{"compound": "Gd-substituted Al0.75Sc0.25N in the layered hexagonal phase, kept flat, with Gd at 4.17% cation-site occupancy", "system": "cell and ions relaxed to zero stress, single Al34Sc12Gd2N48 SQS cell", "method": "DFT-PBEsol", "remark": "not checked against measurements", "lattice parameter a [Å]": 3.429, "unit-cell dimension along the c axis [Å]": 4.308}
{"compound": "wurtzite AlN doped with Ca on 18.8% of cation sites and charge-compensated by vacancies on 6.25% of the N sites", "system": "cell and ions relaxed to zero stress, single Al39Ca9N45 SQS cell", "method": "DFT (LDA)", "remark": "not checked against measurements", "lattice parameter a [Å]": 3.219, "unit-cell dimension along the c axis [Å]": 4.930}
{"compound": "orthorhombic Li7Sn2", "space_group": "Cmmm", "system": "axis convention c < a < b", "method": "DFT-r2SCAN", "lattice parameter a [Å]": 9.773, "lattice parameter b [Å]": 13.836, "length of lattice vector c [Å]": 4.720, "lab value": "a = 9.8, b = 13.8, c = 4.75 Å (diffraction, on the paper's own axes)"}
{"compound": "Ce-substituted Pca2₁ Hf0.5Zr0.5O2, 12.5% of cation sites", "system": "(001) film, -2% epitaxial strain, one Hf14Zr14Ce4O64 SQS supercell", "method": "DFT-r2SCAN", "remark": "not checked against measurements", "lattice parameter a [Å]": 5.199, "lattice constant b [Å]": 5.003, "unit-cell dimension along the c axis [Å]": 5.209}